Crystal & Space group & System & Theory & Remark & Result & measured \\
\hline
HfSe2 & P42/nmc & - & HSE06@PBE & - & calculated lowest direct bandgap 1.056 eV & HfSe2 (1T, P-3m1): smallest direct gap = 2.02 eV (reflectivity) \\
InGa2N3 & Cm, No. 8 & - & GGA-PBEsol & - & effective mass of electrons 0.10 m₀ & - \\
indium monosulfide (InS) & - & 2D sheet, -0.5% in-plane biaxial strain & rSCAN & - & electron affinity 3.69 eV & - \\
MoPtSe4 & P-6m2, No. 187 & - & PBE+D3(BJ) & - & formation enthalpy -0.26 eV per atom & - \\
Y2Fe3Ge5 & Ibam, No. 72 & - & GGA-PBE & - & total magnetic moment per atom 0.20 μB per atom & - \\
FeNiB2 & Pmn21 & - & r2SCAN meta-GGA & - & calculated bandgap 0.00 eV & - \\
SiGe & F-43m & on the lattice of SiSn & MACE-MPA-0 (machine-learned potential) & - & Hill shear modulus 24.78 GPa; Young's modulus E in the Hill approximation 55.85 GPa; second-order elastic constant C11 52.25 GPa; second-order elastic constant C12 11.28 GPa; second-order elastic constant C44 28.14 GPa; ν (Hill average) 0.127 & - \\
SnCSi2O8 & C2, No. 5 & under biaxial strain of -1.5% in the (010) plane & PBE+D3(BJ) & - & hole effective mass (harmonic mean over directions) 3.148 m₀ & - \\
BiTaS2Se2 & P3m1, No. 156 & - & PBE+D3(BJ) & - & calculated bandgap 0.00 eV & - \\
BiNbC2 & P63mc, No. 186 & under 1 GPa & HSE06@PBE & - & calculated bandgap 0.75 eV & - \\
SnWS3Se & P3m1, No. 156 & - & rVV10 & - & crystal density 5.987 g/cm^3; average nearest-neighbor distance ⟨d_NN⟩ 2.557 Å; lattice constant a 3.574 Å; c 11.98 Å; avg. NN distance at the W site (6 neighbors) 2.500 Å & - \\
EuPd4B4 & P42/n & - & PBE+U & - & lattice constant a 7.786 Å; c 4.045 Å & - \\
barium iron niobate (Ba2FeNbO6) & Amm2, No. 38 & antiferromagnetic order between adjacent (100) planes & GGA-PBE & - & total magnetic moment per atom 0.00 μB per atom & - \\
AlSc2N3 & Immm & +1% uniaxial strain along [001] & GGA-PBE & - & V/N 10.7 A^3/atom & - \\
ferroelectric lithium tantalate & R3c, No. 161 & - & r2SCAN meta-GGA & - & V/N 10.5 A^3/atom & volume = 10.56 Å³/atom (diffraction) \\
GeHf2N4 & P21/m & - & GGA-PBE & doubtful & hole effective mass (harmonic mean over directions) 1.293 m₀ & - \\
InAlPSb & Pmm2 & +2% biaxial strain in the (001) plane & revPBE+D3(BJ) & - & calculated bandgap 0.41 eV & - \\
Bi2Sb2S3Se3 & R3m, No. 160 & +0.5% uniaxial deformation along [1-100] & PBE+D3(BJ) & - & effective mass of electrons 0.19 m₀ & - \\
HfTiN2 & P4/mmm & - & HSE06 hybrid DFT & - & calculated bandgap 0.00 eV & - \\
SnPbSi2Ge4 & Fmm2, No. 42 & - & GGA-PBEsol & - & largest Pb–ligand distance in the first coordination shell 2.667 Å & - \\
LaScAl2O6 & Fm-3m, No. 225 & - & RPBE & - & V/N 10.7 A^3/atom & - \\
L12 Fe3Pt & - & under biaxial strain of +1.2% in the (001) plane & MEAM (force field) & - & strain energy per atom 1.372 meV atom⁻¹; direction-averaged in-plane stress σ_ip (positive for tension) 1.358 GPa & - \\
SrSm3Mn4O12 & Pm & - & PBE+U & - & V/N 11.9 A^3/atom & - \\
W3MoS4Se4 & Pmm2, No. 25 & under biaxial strain of +1% in the (010) plane & PBE+D3(BJ) & - & strain energy per atom 2.840 meV atom⁻¹; direction-averaged in-plane stress σ_ip (positive for tension) 2.542 GPa & - \\
SrPbZr2O6 & I-42m, No. 121 & under biaxial strain of -3% in the (001) plane & HSE03 & - & calculated lowest direct bandgap 4.295 eV & - \\
K2TlScBr6 & Fm-3m, No. 225 & - & GGA-PBEsol & - & lattice constant a 11.39 Å; crystal density 3.627 g/cm^3; average nearest-neighbor distance ⟨d_NN⟩ 2.948 Å; minimum distance from K to its nearest neighbors 4.033 Å; largest K–ligand distance in the first coordination shell 4.033 Å & - \\
MoNbN2 & P-6m2, No. 187 & - & GGA-PBEsol & - & V/N 10.2 A^3/atom & - \\
cubic GeTe & Fm-3m & - & SevenNet-0 (machine-learned potential) & - & longitudinal acoustic velocity (polycrystalline average) 4.183 km s⁻¹; transverse acoustic velocity v_T in polycrystalline form 2.422 km s⁻¹; elastic-constant Debye temperature T_D 266.4 K & GeTe (R3m): transverse speed of sound = 1.8 km/s (polycrystal, resonant ultrasound spectroscopy); GeTe (rhombohedral, R3m): longitudinal speed of sound = 3.384 km/s (ceramic, 300 K, ultrasonic flaw detector); GeTe (trigonal, distorted NaCl, R3m): Debye temperature = 205 K (calorimetric, 3-D Debye fit to heat capacity, 50 K to room temperature) \\
Rb3BiCl6 & Fm-3m & on the lattice of Cs3BiCl6 & GGA-PBEsol & - & calculated lowest direct bandgap 3.889 eV & - \\
indium oxide (In2O3) & Pbca, No. 61 & +2.25% shear, axes [100] and [001] & GGA-PBEsol & - & lowest Γ-point phonon frequency excluding acoustic modes (imaginary reported as negative) 58.74 1/cm & - \\
GaScN2 & P-4m2 & - & PBE+D3(BJ) & - & calculated lowest direct bandgap 2.780 eV & - \\
LiNbS3 & R3c & +1.5% biaxial strain in the (0001) plane, other dimensions held & GGA-PBE & doubtful: the result may have an error that comes from the set-up or the analysis & effective mass of electrons 0.70 m₀ & - \\